Simulation summary

* Ba3HfZrSnO9 (Amm2, No. 38): MACE-MPA-0 (machine-learned potential) (remark: without LO-TO splitting) highest phonon wavenumber at q = 0 (without LO–TO splitting) 710 cm-1
* Ti2V2Si3Ge (Pmm2), -3% uniaxial strain along [001]: DFT-PBE average DOS within approximately ±0.2 eV of the Fermi level 0.637 states/eV per atom
* Ba2Mn2Sb2O (P63/mmc, No. 194), keeping the Ba2Mn2Bi2O lattice: DFT (r2SCAN) highest spin magnetic moment among all atomic sites 3.838 μ_B
* MgZn2O3 (P-3m1, No. 164), at a pressure of 12 GPa: DFT-PBE cell volume per atom 9.4 Å3/atom
* Mo3VTe8 (P-6m2, No. 187), under biaxial strain of -1.5% in the (0001) plane: rev-vdW-DF2 highest spin magnetic moment among all atomic sites 0.715 μ_B, energy difference ΔE with respect to the unstrained lattice 5.133 meV/atom, average in-plane stress (σ_xx + σ_yy)/2 (tensile > 0) -2.223 GPa
* Ga2Al2Sb3As (Fmm2, No. 42): HSE06@PBE calculated energy band gap 0.82 eV
* TiPbCSn (P3m1, No. 156): DFT (r2SCAN) average DOS within approximately ±0.2 eV of the Fermi level 0.533 states/eV per atom, spin polarization ratio near the Fermi energy 45.64 %, highest spin magnetic moment among all atomic sites 1.649 μ_B
* Pb4TeSeS2 (Fmm2, No. 42): DFT-PBE (remark: doubtful) average DOS within approximately ±0.2 eV of the Fermi level 0.010 states/eV per atom
* ZrAg (P4/mmm, No. 123): DFT-PBEsol polycrystalline P-wave velocity 4.336 km s⁻¹, polycrystalline transverse sound velocity 2.047 km s⁻¹, Debye temperature Θ_D from the average sound velocity 257.4 K
* SiPCl (P1, No. 1): PBE+D3(BJ) (remark: doubtful: it relaxed to a cell whose proportions differ from the given one's by over 8%) electron band mass 0.93 mₑ
* HfNb7C2N6 (Pmm2), at 10 GPa: DFT-PBE maximum first-shell bond length around hafnium 2.234 angstrom, volume change -3.124 %
* YAlN2 (P4/mmm, No. 123): LAK heat of formation -1.08 eV per atom
* Al2AsSb (R3m, No. 160): optB88-vdW electron band mass 0.09 mₑ
* AgCuTa2O6 (R32): MACE-MPA-0 (machine-learned potential) lowest zone-centre optic mode frequency (negative when imaginary) 51.58 cm-1
* SnGeSb4Te8 (C2/m): DFT (LDA) (remark: doubtful: the gap is so narrow that the bands may be crossed or inverted) calculated energy band gap 0.13 eV
* BaSrCd10 (P6/mmm): DFT-PBEsol heat of formation -0.24 eV per atom
* monoclinic trinickel tetraselenide, +4.5% biaxial strain in (010), no Poisson relaxation: BLYP average DOS within approximately ±0.2 eV of the Fermi level 0.795 states/eV per atom, energy difference ΔE with respect to the unstrained lattice 30.66 meV/atom, average in-plane stress (σ_xx + σ_yy)/2 (tensile > 0) 4.851 GPa
* Mo2Se3Te (P-3m1, No. 164): PBE+D3(BJ) cell volume per atom 20.7 Å3/atom
* niobium pentoxide (I4/mmm, No. 139), at a pressure of 1.5 GPa: SevenNet-l3i5 (machine-learned potential) cell volume per atom 19.4 Å3/atom [experiment: Nb2O5 (C2/c) at ambient pressure: volume 11.91 Å³/atom (diffraction)]
* Mn2HgGe (Pmmm, No. 47): DFT-PBEsol magnetic moment per atom 1.50 μ_B/atom
* indium bismuthide (Pmmn, No. 59): PBE+D4 bulk modulus K 48 GPa
* InSc2AlN4 (P2/m): DFT-PBE arithmetic mean of the Voigt and Reuss shear moduli 117.8 GPa, VRH Young's modulus 294.8 GPa, ν (Hill average) 0.251, polycrystalline P-wave velocity 8.149 km s⁻¹, polycrystalline transverse sound velocity 4.701 km s⁻¹
* In4AlSb2As3 (C2, No. 5): PET-MAD-S 1.6 (machine-learned potential) cell volume per atom 29.7 Å3/atom
* potassium dichloroargentate (P-3m1, No. 164): DFT-PBEsol cell volume per atom 24.6 Å3/atom
* diamond-cubic Ge (Fd-3m): PET-OMAD-S (machine-learned potential) arithmetic mean of the Voigt and Reuss shear moduli 39.44 GPa, VRH Young's modulus 97.97 GPa, elastic modulus C11 101.6 GPa, elastic modulus C12 44.11 GPa, elastic modulus C44 48.73 GPa, ν (Hill average) 0.242 [experiment: shear modulus 55 GPa (polycrystal, 298 K), Young's modulus 131.7 GPa (298 K), C11 128.5 GPa, C12 48 GPa (single crystal, 300 K), C44 67.1 GPa (diamond structure), Poisson's ratio 0.28]
* PbGePAs (R3m, No. 160), at a pressure of 8 GPa: PBE0 (remark: doubtful: the run may have ended in a false, metastable or unconverged electronic or spin state) calculated energy band gap 0.00 eV
* CdI2-type magnesium iodide: DFT (LDA) calculated min. direct gap 3.591 eV
* CoPt (Pm-3m): PET-OMat-S (machine-learned potential) cell volume per atom 13.6 Å3/atom [experiment: CoPt (P4/mmm): volume 13.34 Å³/atom (diffraction)]
* Mg4SnS3Te2 (I4mm, No. 107): SevenNet-l3i5 (machine-learned potential) (remark: without LO-TO splitting) highest phonon wavenumber at q = 0 (without LO–TO splitting) 347 cm-1
* LaFe3Si2 (P6/mmm, No. 191): DFT-PBE lattice parameter a 5.304 angstrom, unit cell dimension c 3.702 angstrom, mass per unit volume 6.676 g/cm3, ⟨d_NN⟩ 2.512 angstrom, shortest center-to-vertex distance in the La coordination polyhedron 3.062 angstrom, maximum first-shell bond length around lanthanum 3.234 angstrom
* V2Se5 (Pmmn): DFT-PBE (remark: doubtful: it includes the strain energy of another functional's geometry) relative total energy (I4/mmm phase taken as zero) -104.7 meV/atom
* La2CoNi (R3m, No. 160), at a pressure of 6 GPa: WC average DOS within approximately ±0.2 eV of the Fermi level 1.210 states/eV per atom